Computed values

1. CdI2-type SiS2: rev-vdW-DF2 volume 18 Å³ per atom [experiment: SiS2 (I-42d): volume = 21.34 Å³/atom (diffraction)]
2. Tm3NiGe3 (thulium nickel germanide) in C2/c, #15: PBE density 9.02 g/cm³, energy above competing phases 31 meV/atom, states at Fermi level 0.46 per eV per atom